formula, symmetry, system, method, remark, result, observed
CdBrCl, Pmm2, -, PBE+D3(BJ), -, volume per atom 30.9 Å³ per atom, -
InAlPSb, R3m, "(11-20) surface, 10.8 Å film", HSE06@PBE, -, theoretical smallest valence-to-conduction band gap at the same k-point 1.415 eV, -
In3As2Sb, Pm, "neutral Sb-on-In antisite (site 1 of 6), 24-atom cell, from the pure elements", SevenNet-0+D3(BJ) (machine-learned potential), -, formation enthalpy 0.89 eV, -
RuSi, R3̄m, -, PW91, -, theoretical E_gap 0.00 eV, RuSi (P213): band gap = 0.31 eV (activated resistivity)
orthorhombic CaCl₂(001) slab, Pnnm, 6.2-Å-thick slab, rSCAN, -, theoretical E_gap 5.38 eV, "bulk CaCl2 (Pnnm): band gap = 10.5 eV (single crystal, XPS and quantum yield)"
Ge₂SiN₄, Pm, "neutral vacant N site (VN) (site 6 of 8), 28 atoms per supercell", PBEsol, -, average outward movement of the atoms coordinating the defect site -0.100 Å; displacement d_max of the most displaced host atom 0.115 Å, -
H4Pb2CuO4BrCl, P4mm, -, PBEsol, -, heat of formation -1.03 eV/atom, -
Cd₃ZnTe₃Se, R3m, -, PBE, -, polycrystalline longitudinal elastic wave velocity v_l 3.310 km s⁻¹; polycrystalline transverse sound velocity 1.677 km s⁻¹; θ_D from the mean sound velocity 174.8 K, -
TiMoC, P3m1, "(11-20) surface, 4.5 Å film", LDA, -, workfunction 3.80 eV, -
Ti7Nb3Si6, P-62m, -, LAK, -, DOS near E_F (about ±0.4 eV) 0.772 states/eV per atom, -
cubic vacancy-ordered double perovskite Rb₂SnI₆, -, -, r²SCAN, -, volume per atom 44.6 Å³ per atom, volume = 43.36 Å³/atom (diffraction)
LiNbO3-type LiTaO₃, -, "Nb dopant on a Ta site (NbTa), sublattice concentration 1/8", PBE, -, a 5.192 Å; unit-cell edge length c 13.93 Å; average distance from the dopant site to its 6 nearest neighbors 2.011 Å; change in average atomic volume 0.019 %, -
Pb₃S₂Se(112̄0) slab, P3̄m1, 8.4-Å-thick slab, PW91, -, theoretical smallest valence-to-conduction band gap at the same k-point 1.304 eV, -
wurtzite ZnSe(101̄0) slab, -, 13.8-Å-thick slab, HSEsol, -, electron affinity (EA) 3.65 eV, "ZnSe (cubic, F-43m): electron affinity = 4.09 eV"
Ag₂Ni₃Sn₂(010) slab, Cm, 8.0-Å-thick slab, PBEsol, -, workfunction 4.57 eV, -
Cu3Sn, P63/mmc, "(0001) surface, 8.6 Å film", PBE+D3, -, DOS near E_F (about ±0.2 eV) 0.279 states/eV per atom, -
Li₂RhGa(110) slab, F4̄3m, 8.4-Å-thick slab, PBEsol, -, theoretical E_gap 0.00 eV, -
rhombohedral As(112̄0) slab, -, 9.5-Å-thick slab, PBE, -, nearest-neighbor distance averaged over all atoms 2.432 Å; z_max − z_min of the slab's atomic positions 7.333 Å; shortest nearest-neighbor distance 2.360 Å, -
CrGeTe2, Pnnm, -, vdW-DF-cx, -, net spin moment 1.00 μB/atom, -
Bi₂AlGaO₆, R3, -, SevenNet-l3i5+D3(BJ) (machine-learned potential), -, volume per atom 11.5 Å³ per atom, -
AuCuSn₂, Imm2, -, PBE, doubtful: it includes the strain energy of another functional's geometry, heat of formation -0.03 eV/atom, -
TiPtSi2, Pmn21, -, MACE-MPA-0 (machine-learned potential), -, bulk modulus K 147 GPa, -
ScZrGa₂Ge₂, Amm2, "neutral Sc-on-Ge antisite defect (ScGe) (next to 4 Ga, 2 Ge, 4 Sc and 2 Zr), 36 atoms per supercell", LDA, -, DOS near E_F (about ±0.4 eV) 0.483 states/eV per atom, -
InGa₃Al₂N₆, R3, -, PBEsol, -, a 5.572 Å; unit-cell edge length c 15.60 Å, -